K2NaAlF6 (Fm-3m), +2% biaxial strain in the (111) plane by GGA-PBE -> calculated band gap 6.6 eV
ordered Mo0.25W0.75S0.5Se1.5, two-dimensional crystal, under an in-plane biaxial strain of +2% by HSE06@PBE -> calculated band gap 1.9 eV
Ti3Fe3Sn2 (P-6m2) by vdW-DF-C09 -> calculated band gap 0.0 eV
ordered Ba0.5Sr0.5ZrO3 (P4/mmm), ordered, space group P4/mmm, 67% unlike pairs by HSE06@PBE -> calculated band gap 5.1 eV
ordered YSc2.5Al0.5N4 (C222) by HSE -> calculated band gap 1.2 eV
ordered PbTi0.5Hf0.5O3 (Pmm2) by LDA -> calculated band gap 2.2 eV
CdI2-type MgI2 by GW (G₀W₀@PBE) -> calculated band gap 5.2 eV
ordered In0.5Ga0.5N (P3m1) by GW (G₀W₀@LDA) -> calculated band gap 1.0 eV; vs measured: In0.5Ga0.5N (alloy, wurtzite, P63mc): band gap = 1.75 eV (film, 295 K, optical absorption)